First-principles data

Au2NiGa [P4/mmm, no. 123]; HSE06; formation energy from the elements -0.1 eV/atom
BaLa3Zn2 [P4mm]; HSE06 (remark: without LO-TO splitting); highest Γ-point phonon frequency 125 1/cm
ordered AlSi0.5Ge0.5P [Cm, no. 8]; r2SCAN; unit cell dimension a 6.728 Å; length of lattice vector b 3.889 Å; c 9.890 Å; density 2.855 g/cc; average nearest-neighbor distance ⟨d_NN⟩ 2.372 Å; average distance from Si to its 4 nearest neighbors 2.411 Å
KNaCdTe2 [I-4m2, no. 119]; HSE12; calculated smallest valence-to-conduction band gap at the same k-point 2.000 eV
In2SeS [R3m]; PET-MAD-S 1.6+D3(BJ) (machine-learned potential); average volume per atom 28 Å3/atom
RhSn2 [Fm-3m], +1% biaxial strain in the (001) plane; r2SCAN (remark: without LO-TO splitting); highest Γ-point phonon frequency 157 1/cm
ordered CaSe0.8Te0.2 [I4/m, no. 87], -3% biaxial strain parallel to (001), zero out-of-plane strain; PBEsol (remark: without LO-TO splitting); highest Γ-point phonon frequency 244 1/cm
La2PtO2 [I4/mmm, no. 139]; AM05; calculated smallest valence-to-conduction band gap at the same k-point 1.149 eV
B5P2AsBi2 [C2], at 5 GPa; PBEsol (remark: without LO-TO splitting); highest Γ-point phonon frequency 776 1/cm
Au2AgAl [P4/mmm]; AM05; average volume per atom 16 Å3/atom
Mg2Al2S2Se3 [P-3m1], -4.5% uniaxial strain along [1-100]; HSE06+D3; calculated smallest valence-to-conduction band gap at the same k-point 2.378 eV; energy difference ΔE with respect to the unstrained lattice 13.41 meV/atom; uniaxial stress (+ tensile, − compressive) -4.236 GPa
ordered Sr2BO3Br0.5Cl0.5 [P3m1, no. 156], cell parameters taken from Ba4B2O6BrCl; r2SCAN; static dielectric constant 14
SrAg5 [P6/mmm, no. 191], +1.5% equibiaxial strain in (11-20); HSE06; average volume per atom 23 Å3/atom [measured: unstrained SrAg5 (P6/mmm): volume 21.47 Å³/atom (diffraction)]
Pb2MgS2Se [P-3m1, no. 164]; PET-OMAD-S (machine-learned potential); minimum optical phonon frequency ω_min at the Γ point (imaginary modes negative) 48.09 1/cm
ZrV2Ru3 [P4/mmm]; PET-MAD-S 1.6 (machine-learned potential); elastic stiffness coefficient c44 41.30 GPa; ν_H 0.329; longitudinal wave velocity of the polycrystalline aggregate 5.242 km/s; aggregate shear-wave velocity V_S 2.646 km/s; Debye temperature from elastic constants 358.6 K
Ag3Te2 [P-3m1, no. 164]; PET-OMAD-S (machine-learned potential) (remark: without LO-TO splitting); highest Γ-point phonon frequency 127 1/cm